DFT-r2SCAN gives diopside (CaMgSi2O6) (C2/c) a bulk over shear modulus of 1.57, a longitudinal sound speed of 8.08 km/s, a transverse sound speed of 4.74 km/s, a mean sound speed of 5.26 km/s, a Debye temperature of 704 K and a minimum lattice thermal conductivity of 2.0 W/(m K). Measurements on it find a longitudinal speed of sound of 7860 m/s (diopside, isotropic Voigt-Reuss-Hill average from single-crystal elastic constants), a transverse speed of sound of 4.39 km/s (diopside, mean value for mineral), a mean speed of sound of 4.989 km/s (measured elastic constants) and a Debye temperature of 662 K (298 K, from elastic constants).
DFT-r2SCAN predicts that Zn3AuSr2Ge4 (P-4m2, #115) has a shear modulus of 31.0 GPa, a Young's modulus of 80.8 GPa, a Poisson ratio of 0.30, a density of 6.96 g/cm³, a hydrostatic bulk modulus of 67.7 GPa and a universal anisotropy index of 0.06.
DFT-r2SCAN predicts that La2RuPt3P4 (P-4m2) has an elastic constant (C11) of 223 GPa, an elastic constant (C12) of 112 GPa, an elastic constant (C13) of 119 GPa, an elastic constant (C33) of 246 GPa, an elastic constant (C44) of 82.7 GPa and an elastic constant (C66) of 44.2 GPa.
DFT-r2SCAN predicts that Zn3MgSr (P42/mmc, #131) has a bulk modulus of 47 GPa.
r2SCAN+rVV10 gives SnTiTe6 (C2/m, #12) a hole mass (along b) of 0.26 m_e, a hole mass (at 3° from c) of 0.36 m_e and a hole mass (at 3° from the normal to the bc plane) of 2.5 m_e.
DFT-r2SCAN gives Sn2PtBa (Cmcm, #63) an interband ε2 (0.5 eV) of 29, an interband ε2 (0.75 eV) of 28, an interband ε2 (1 eV) of 18, an interband ε2 (1.25 eV) of 13, an interband ε2 (1.5 eV) of 12 and an interband ε2 (2 eV) of 13.
DFT-r2SCAN predicts that NpCe2N2Se2 (C2/m, #12) has a field gradient Vzz (N) of -0.65 ×10²¹ V/m², a field gradient's asymmetry (N) of 0.25, a quadrupole coupling size (N) of 0.321 MHz, a highest NQR line (N) of 0.261 MHz, a field gradient Vzz (Se) of 1.32 ×10²¹ V/m² and a field gradient's asymmetry (Se) of 0.23.
r2SCAN+rVV10 gives Ba5YS6 (C2/m) an elastic constant (C11) of 91.5 GPa, an elastic constant (C12) of 28.9 GPa, an elastic constant (C13) of 38.5 GPa, an elastic constant (C22) of 91.0 GPa, an elastic constant (C23) of 37.8 GPa and an elastic constant (C33) of 80.9 GPa.
DFT-r2SCAN predicts that PtLi2Si3 (P63/mmc, #194) has a volume of 14 Å³ per atom.
DFT-r2SCAN predicts that T′-phase CuEu2O4 has a magnetic moment of 0.0 μB per atom.
r2SCAN+rVV10 gives InSr2SbSe5 (Cmc21, #36) a mean Bader charge (Sr) of 1.53 e, a mean Bader charge (In) of 1.09 e, a mean Bader charge (Sb) of 1.02 e and a mean Bader charge (Se) of -1.04 e.
DFT-r2SCAN gives LiNd2OsO6 (P21/c) a largest spin moment within a sphere without 4f moments of 1.34 μB and a best other order less best altermagnet of -1.6 meV per magnetic atom.
DFT-r2SCAN predicts that Zn2GdLaAs2O2 (P4mm, #99) has an electrons per atom (filled shells, La 5d) of 1.4, a band centre from the valence band top (filled shells, La 5d) of -4.21 eV, an electrons per atom (filled shells, La 4f) of 0.2, a band centre from the valence band top (filled shells, La 4f) of -3.15 eV, an electrons per atom (filled shells, Gd 5d) of 1.3 and a band centre from the valence band top (filled shells, Gd 5d) of -4.23 eV.
r2SCAN+rVV10 gives YbNaCl4 (P2/c, #13) a hole mass (at 20° from [10−1]) of 5.4 m_e, a hole mass (along b) of 13 m_e and a hole mass (at 15° from [101]) of 22 m_e.
DFT-r2SCAN gives AlMgCu2S4 (I-42m, #121) a reflectance (450 nm) of 14 %, a reflectance (550 nm) of 10 %, a reflectance (633 nm) of 12 % and a reflectance (650 nm) of 13 %.
DFT-r2SCAN gives ThSrNa2O4 (P2/m, #10) a nearest neighbours (Th–O) of 2.27 Å, a nearest neighbours (Na–O) of 2.49 Å and a nearest neighbours (Sr–O) of 2.50 Å.
DFT-r2SCAN gives Cu12Ni5La2 (R-3m, #166) a resistivity times mean free path along worst axis of 21.2 ×10⁻¹⁶ Ω m² and a spin polarisation of current of 23 %.
DFT-r2SCAN gives La4Ni2N (C2/m) a colour CIELAB (L*) of 76, a colour CIELAB (a*) of -1, a colour CIELAB (b*) of 3 and a colour CIELAB (C*) of 4.
DFT-r2SCAN gives K2Mg2PoO6 (C2/m) a mean Bader basin volume (K) of 18.6 Å³, a mean Bader basin volume (Mg) of 4.8 Å³, a mean Bader basin volume (Po) of 11.9 Å³ and a mean Bader basin volume (O) of 16.3 Å³.
r2SCAN+U predicts that UGaTlBr6 (P-31c, #163) has an electrons per atom (filled shells, Tl 6s) of 2.0, a band centre from the valence band top (filled shells, Tl 6s) of -4.29 eV, an electrons per atom (filled shells, Tl 6p) of 0.7, an electrons per atom (filled shells, Ga 4s) of 2.0, a band centre from the valence band top (filled shells, Ga 4s) of -3.05 eV and an electrons per atom (filled shells, Ga 4p) of 0.9.
DFT-r2SCAN predicts that Li4NbO4 (I4/m) has a permittivity at 633 nm (ε1) of 1.2 and a permittivity at 633 nm (ε2) of 0.13.
r2SCAN+rVV10 predicts that Sn2Cs2Te2Se (C2/m, #12) has a formation energy of -0.8 eV per atom.
DFT-r2SCAN gives InNiPr (P-62m, #189) an interband ε2 (0.5 eV) of 57, an interband ε2 (0.75 eV) of 37, an interband ε2 (1 eV) of 29, an interband ε2 (1.25 eV) of 25, an interband ε2 (1.5 eV) of 22 and an interband ε2 (2 eV) of 25.
DFT-r2SCAN gives AlRhCaSi2 (I-4m2, #119) a mean Bader charge (Ca) of 1.36 e, a mean Bader charge (Rh) of -1.20 e, a mean Bader charge (Al) of 1.97 e and a mean Bader charge (Si) of -1.06 e.